Calculated properties

Formula & Symmetry & experiment & Theory & Remark & Result \\
\hline
vanadium pentoxide (V$_2$O$_5$) & No. 43 & V2O5 (Pmmn): electronic permittivity = 4, refractive index = 2.42 & r2SCAN & - & electronic dielectric constant 3.12; vibrational part of the static dielectric constant 2.62; index of refraction (n) 1.77; double refraction 0.298; sub-bandgap reflectance 0.077; electronic dipole polarizability 13.8 Å³ per formula unit \\
Rb$_2$Pt$_3$S$_4$ & No. 69 & - & HSE06 & - & electronic dielectric constant 5.54; index of refraction (n) 2.35; double refraction 0.495; sub-bandgap reflectance 0.163; electronic dipole polarizability 31.6 Å³ per formula unit \\
6H-silicon carbide & No. 186 & electronic permittivity = 6.7 (6H, 300 K), refractive index = 2.67 (α, 6H), size of the birefringence = 0.043 (6-layer polytype, at 589 nm, Thibault's sodium-light value) & HSE06 & - & electronic dielectric constant 6.45; index of refraction (n) 2.54; double refraction 0.032; sub-bandgap reflectance 0.189; electronic dipole polarizability 3.18 Å³ per formula unit \\
CrNbVO$_6$ & No. 102 & - & HSE06 & - & electronic dielectric constant 6.32; index of refraction (n) 2.51; double refraction 0.088; sub-bandgap reflectance 0.186; electronic dipole polarizability 14.4 Å³ per formula unit \\
potassium tetrachloropalladate(II) (K$_2$PdCl$_4$) & No. 123 & refractive index = 1.523 (at 589 nm, along c) & HSE06 & - & electronic dielectric constant 2.66; index of refraction (n) 1.63; double refraction 0.153; sub-bandgap reflectance 0.057; electronic dipole polarizability 16.7 Å³ per formula unit \\
Cs$_3$VO(CO$_3$)(O$_2$)$_2$ & No. 8 & - & HSE06 & - & electronic dielectric constant 2.59; index of refraction (n) 1.61; double refraction 0.006; sub-bandgap reflectance 0.054; electronic dipole polarizability 20.4 Å³ per formula unit \\
RbAuF$_6$ & No. 148 & - & HSE06 & - & electronic dielectric constant 2.40; index of refraction (n) 1.55; double refraction 0.032; sub-bandgap reflectance 0.046; electronic dipole polarizability 9.62 Å³ per formula unit \\
LaScIrO$_6$ & No. 163 & - & HSE06 & - & electronic dielectric constant 5.30; index of refraction (n) 2.30; double refraction 0.194; sub-bandgap reflectance 0.155; electronic dipole polarizability 17.6 Å³ per formula unit \\
lanthanum ferrite perovskite & No. 62 & - & r²SCAN+U and HSE06 & - & electronic dielectric constant 5.23; vibrational part of the static dielectric constant 26.7; index of refraction (n) 2.29; double refraction 0.031; sub-bandgap reflectance 0.153; electronic dipole polarizability 8.53 Å³ per formula unit \\
RbVSe2 & Fddd & - & r²SCAN+rVV10 and HSE06 & - & electronic dielectric constant 5.42; vibrational part of the static dielectric constant 2.67; index of refraction (n) 2.33; double refraction 0.864; sub-bandgap reflectance 0.159; electronic dipole polarizability 17.2 Å³ per formula unit \\
AgCO$_3$ & No. 15 & - & HSE06 & - & electronic dielectric constant 5.74; index of refraction (n) 2.40; double refraction 1.002; sub-bandgap reflectance 0.169; electronic dipole polarizability 8.53 Å³ per formula unit \\
Cs$_2$Hg$_3$I$_8$·H$_2$O & No. 8 & - & r²SCAN and r²SCAN+rVV10 & - & electronic dielectric constant 4.29; vibrational part of the static dielectric constant 4.83; index of refraction (n) 2.07; double refraction 0.078; sub-bandgap reflectance 0.122; electronic dipole polarizability 72.9 Å³ per formula unit \\
Ag$_3$InTiSe$_4$ & No. 215 & - & r²SCAN and r²SCAN+rVV10 & - & electronic dielectric constant 7.50; vibrational part of the static dielectric constant 3.52; index of refraction (n) 2.74; double refraction 0.000; sub-bandgap reflectance 0.216; electronic dipole polarizability 40.6 Å³ per formula unit \\
PtSnSe & No. 29 & - & r2SCAN & - & electronic dielectric constant 20.4; vibrational part of the static dielectric constant 6.59; index of refraction (n) 4.52; double refraction 0.083; sub-bandgap reflectance 0.407; electronic dipole polarizability 13.0 Å³ per formula unit \\
ZrTeO$_5$ & No. 15 & - & r2SCAN & - & electronic dielectric constant 4.26; vibrational part of the static dielectric constant 12.3; index of refraction (n) 2.06; double refraction 0.170; sub-bandgap reflectance 0.121; electronic dipole polarizability 11.0 Å³ per formula unit \\
Sc$_4$O$_4$Se$_3$ & No. 38 & - & r2SCAN & has imaginary modes & electronic dielectric constant 11.5; index of refraction (n) 3.39; double refraction 2.162; sub-bandgap reflectance 0.296; electronic dipole polarizability 31.2 Å³ per formula unit; max. polar LO freq. 596 cm-1 \\
RbAuSe & No. 63 & - & r²SCAN and r²SCAN+rVV10 & - & electronic dielectric constant 4.58; vibrational part of the static dielectric constant 2.69; index of refraction (n) 2.14; double refraction 0.501; sub-bandgap reflectance 0.132; electronic dipole polarizability 12.2 Å³ per formula unit \\
Y2HfO5 & Pnma & - & r2SCAN & - & electronic dielectric constant 4.00; vibrational part of the static dielectric constant 17.0; index of refraction (n) 2.00; double refraction 0.038; sub-bandgap reflectance 0.111; electronic dipole polarizability 13.1 Å³ per formula unit \\
Ba$_2$WO$_5$ & No. 62 & - & r2SCAN & - & electronic dielectric constant 4.22; index of refraction (n) 2.05; double refraction 0.081; sub-bandgap reflectance 0.119; electronic dipole polarizability 15.2 Å³ per formula unit; max. polar LO freq. 846 cm-1 \\
AgCuZrS$_3$ & No. 63 & - & HSE06 & - & electronic dielectric constant 8.93; index of refraction (n) 2.99; double refraction 0.459; sub-bandgap reflectance 0.249; electronic dipole polarizability 19.4 Å³ per formula unit \\
BaNiF4 & Cmc21 & - & HSE06 & - & electronic dielectric constant 2.39; index of refraction (n) 1.55; double refraction 0.040; sub-bandgap reflectance 0.046; electronic dipole polarizability 6.61 Å³ per formula unit \\
ZnSnVF6 & P-31c & - & HSE06 & - & electronic dielectric constant 2.70; index of refraction (n) 1.64; double refraction 0.008; sub-bandgap reflectance 0.059; electronic dipole polarizability 11.2 Å³ per formula unit \\
BiInSe$_3$ & No. 160 & - & r²SCAN and r²SCAN+rVV10 & - & electronic dielectric constant 12.0; vibrational part of the static dielectric constant 26.7; index of refraction (n) 3.47; double refraction 0.503; sub-bandgap reflectance 0.305; electronic dipole polarizability 25.5 Å³ per formula unit \\
Pr$_3$Si$_6$N$_{11}$ & No. 100 & - & HSE06 & - & electronic dielectric constant 4.87; index of refraction (n) 2.21; double refraction 0.067; sub-bandgap reflectance 0.142; electronic dipole polarizability 33.6 Å³ per formula unit \\
Ba$_2$BiScO$_6$ & No. 225 & - & r2SCAN & - & electronic dielectric constant 4.64; vibrational part of the static dielectric constant 22.2; index of refraction (n) 2.15; double refraction 0.000; sub-bandgap reflectance 0.134; electronic dipole polarizability 19.3 Å³ per formula unit \\
Ba3InSe4Cl & I4/mcm & - & r²SCAN and r²SCAN+rVV10 & - & electronic dielectric constant 5.20; index of refraction (n) 2.28; double refraction 0.102; sub-bandgap reflectance 0.152; electronic dipole polarizability 38.3 Å³ per formula unit; max. polar LO freq. 263 cm-1 \\
W$_2$MoS$_6$ & No. 187 & - & r²SCAN and r²SCAN+rVV10 & - & electronic dielectric constant 10.5; vibrational part of the static dielectric constant 0.04; index of refraction (n) 3.24; double refraction 1.436; sub-bandgap reflectance 0.279; electronic dipole polarizability 30.5 Å³ per formula unit \\
KLiBeF$_4$ & No. 173 & - & r2SCAN & - & electronic dielectric constant 1.79; vibrational part of the static dielectric constant 3.08; index of refraction (n) 1.34; double refraction 0.004; sub-bandgap reflectance 0.021; electronic dipole polarizability 4.68 Å³ per formula unit \\
BaAg$_2$SnTeS$_3$ & No. 1 & - & r²SCAN and r²SCAN+rVV10 & - & electronic dielectric constant 6.88; vibrational part of the static dielectric constant 9.17; index of refraction (n) 2.62; double refraction 0.288; sub-bandgap reflectance 0.201; electronic dipole polarizability 33.9 Å³ per formula unit \\
NdP3O9 & C2221 & - & r2SCAN & - & electronic dielectric constant 2.66; vibrational part of the static dielectric constant 4.12; index of refraction (n) 1.63; double refraction 0.054; sub-bandgap reflectance 0.057; electronic dipole polarizability 14.9 Å³ per formula unit \\
Rb$_2$FeF$_5$ & No. 62 & - & HSE06 & - & electronic dielectric constant 2.22; index of refraction (n) 1.49; double refraction 0.015; sub-bandgap reflectance 0.039; electronic dipole polarizability 9.04 Å³ per formula unit \\
monoclinic Cu$_2$SiS$_3$ & - & - & HSE06 & - & electronic dielectric constant 6.69; index of refraction (n) 2.59; double refraction 0.043; sub-bandgap reflectance 0.196; electronic dipole polarizability 16.3 Å³ per formula unit \\